Simulation summary

In the lab, unstrained Mn2AlB2 (Cmmm) shows an ordered moment of 0.71 μB (for Mn, 1.6 K, neutron powder diffraction).
Q: What does r²SCAN give for manganese aluminum boride MAB phase (+2.4% (001) biaxial strain)?
A: The density of states within about 0.2 eV of the Fermi level is 0.367 states/eV per atom, the spin polarisation near the Fermi level is 33.27 %, the largest spin moment on one atom is 0.615 μB, the energy relative to the unstrained cell is 17.37 meV/atom and the mean in-plane stress, positive in tension is 11.99 GPa.

Task: estimate the LDA+SOC result for cubic LuCu5.
Answer: density of states within about 0.2 eV of the Fermi level 0.491 states/eV per atom

Task: estimate the PBEsol result for Nb4Ga3 [I4/mmm].
Answer: density of states within about 0.2 eV of the Fermi level 0.838 states/eV per atom

Q: What does HSE12s give for Ca3CuN2O [P4/mmm]?
A: The density of states within about 0.2 eV of the Fermi level is 0.442 states/eV per atom.

Task: estimate the WC result for B19 TiPt [Pmma] (+4.5% [010] uniaxial strain).
Answer: density of states within about 0.2 eV of the Fermi level 1.240 states/eV per atom, mean Fermi velocity 2.671 10⁵ m/s and uniaxial stress, positive in tension 10.05 GPa

Q: What does M11-L give for Sc5Sb4Se [I4/m] (+1.5% [100] uniaxial strain)?
A: The density of states within about 0.2 eV of the Fermi level is 0.353 states/eV per atom.

Task: estimate the r2SCAN+D3(BJ) result for Ta2HfS2Se4 [P3m1] (at p = 2 GPa).
Answer: density of states within about 0.2 eV of the Fermi level 0.542 states/eV per atom

Task: estimate the r²SCAN result for Zr8W [I4/mmm].
Answer: density of states within about 0.2 eV of the Fermi level 1.532 states/eV per atom

Q: What does r²SCAN give for Ti2TaVGe2 [Immm]?
A: The density of states within about 0.2 eV of the Fermi level is 0.502 states/eV per atom, the shear modulus (Hill average) is 77.20 GPa, the Young's modulus (Hill average) is 199.6 GPa, the Poisson's ratio (Hill average) is 0.292, the longitudinal speed of sound in a polycrystal is 5.651 km/s and the transverse speed of sound in a polycrystal is 3.061 km/s.

Task: estimate the HSE06 result for Ta3Mo4 [I4/mmm] (with the lattice vectors of Ta3V4).
Answer: density of states within about 0.2 eV of the Fermi level 0.421 states/eV per atom

Task: estimate the PBEsol result for ZrNb [Pmm2].
Answer: density of states within about 0.2 eV of the Fermi level 1.677 states/eV per atom

Task: estimate the MS1 result for cerium fluorosulfide [P6_3/mmc].
Answer: density of states within about 0.2 eV of the Fermi level 1.832 states/eV per atom, spin polarisation near the Fermi level 100 % and largest spin moment on one atom 0.901 μB